Computed values

Within PBEsol+DMFT, antimony incorporated on the vanadium sublattice in CdI2-type vanadium ditelluride (1/9 substitution) is found to have a largest lasting moment of a d shell in the paramagnet of 1.447 μB and a largest instantaneous moment of a d shell of 2.284 μB. Barium incorporated on the lanthanum sublattice in Sr₂LaTaO₆ (space group P2₁/c) (1/4 substitution) was studied in HLE16, where its net spin moment of the cell equals 1.001 μB and its largest spin moment on one atom equals 0.190 μB. Within HSEsol, the (112̄0) face of Mg₂Zn₃S₃Te₂ (space group R3m) (d_slab = 4.1 Å) is found to have an ionization potential of 6.6 eV. Within SevenNet-l3i5 (machine-learned potential), L10 MnNi (space group P4/mmm) is found to have a volume of 12 Å³ per atom. In experiments on it, the volume is 11.89 Å³/atom (diffraction). The (010) face of BaRh₂Si₂ (space group P2₁/c) (d_slab = 13.3 Å) was studied in r2SCAN, where its density of states within about 0.2 eV of the Fermi level equals 0.387 states/eV per atom. The (110) face of BaAu₂Si (space group I4₁/amd) (d_slab = 9.4 Å) was studied in LDA, where its computed band gap equals 0.0 eV. Cs₂AgCuCl₆ (space group I4/mmm) was studied in r2SCAN, where its energy of formation equals -1.4 eV per atom. Within rev-vdW-DF2, silicon incorporated on the phosphorus sublattice in GaBPSb (space group P3m1) (1/9 substitution) (remark: doubtful: it includes the strain energy of another functional's geometry) is found to have a substitution energy of 1.0 eV. Within MACE-MPA-0 (machine-learned potential), CsKPdH₂ (space group I4mm) is found to have an energy of formation of -0.3 eV per atom. Al2SnBr6 (space group R3) was studied in SOGGA11 (remark: doubtful: it includes the strain energy of another functional's geometry), where its energy of formation equals -0.9 eV per atom. Within LDA, the (110) face of CsZnI₃ (space group C2/m) (d_slab = 8.2 Å) is found to have a surface energy of 0.2 J/m². Within HSE06+D3(BJ), a neutral chlorine antisite on the iodine site (site 1 of 2) in ordered TiCl₁.₅I₁.₅ (space group Amm2) (32-atom host supercell) is found to have a net spin moment of the cell of 0.005 μB and a largest spin moment on one atom of 0.011 μB. The (110) face of NbFeIrAl (space group F4̄3m) (d_slab = 6.4 Å) was studied in r2SCAN, where its net moment equals 0.4 μB per atom. CuNb2O6 (space group P-1) was studied in HLE16 (remark: not the ground state; doubtful), where its mean electron mass equals 1.73 electron masses. Within HSE06, a neutral vacancy on the scandium sublattice (6-fold site) in Sc₃GeN₂ (space group P6₃/mmc) (36-atom host supercell) is found to have a density of states within about 0.4 eV of the Fermi level of 0.145 states/eV per atom. Aluminum incorporated on the germanium sublattice (site 1 of 3) in SrGe₂O₅ (space group P1̄) (1/8 substitution) was studied in r2SCAN, where its substitution energy equals -1.8 eV. Within PBEsol, Co4V2SiGe3 (space group Amm2) (remark: doubtful: the cells may be in different spin or electronic states, so their differences needn't come from the stated change) is found to have a largest spin moment on one atom of 1.478 μB and an energy of mixing from Co2VSi2 and Co2VGe2 in the I4/mmm structure of -5.622 meV/atom. The (112̄0) face of IGZO (space group R3m) (d_slab = 8.3 Å) was studied in r2SCAN, where its surface energy equals 1.3 J/m². Si substituting for Te (3-fold site) in GeBi2Te4 (space group R-3m) (6.25% Si) was studied in HSE06, where its computed widest gap near the Fermi level equals 0.418 eV, its net spin moment of the cell equals 0.000 μB and its largest spin moment on one atom equals 0.000 μB. In experiments on undoped GeBi2Te4 (R-3m), the band gap is 0.23 eV. Within LDA, a neutral vacancy on the silver sublattice (next to 8 Ag, 1 Mg and 3 Y) in MgYAg₆ (space group C2/m) (relative to the pure elements, supercell of 32 atoms) (remark: doubtful: it includes the strain energy of another functional's geometry) is found to have a defect formation energy of 1.2 eV. A neutral vacancy on the copper sublattice in YbCuSb (space group P6₃/mmc) (24-atom host supercell) was studied in r²SCAN+SOC (remark: doubtful), where its density of states within about 0.4 eV of the Fermi level equals 3.721 states/eV per atom. Yttrium incorporated on the hafnium sublattice in Hf₂Ge (space group I4/mcm) (1/16 substitution) was studied in HSE12s, where its density of states within about 0.4 eV of the Fermi level equals 0.371 states/eV per atom. Within LDA, the (100) face of CaFeCoC₂ (space group I4̄m2) (d_slab = 5.1 Å) (remark: doubtful) is found to have a work function of 4.1 eV. Within PBEsol, tungsten incorporated on the molybdenum sublattice in VTaMo₂O₁₀ (space group P4mm) (1/4 substitution) is found to have a density of states within about 0.4 eV of the Fermi level of 0.267 states/eV per atom, a spin polarisation near the Fermi level of -4.84 %, a net spin moment of the cell of 1.397 μB and a largest spin moment on one atom of 0.484 μB.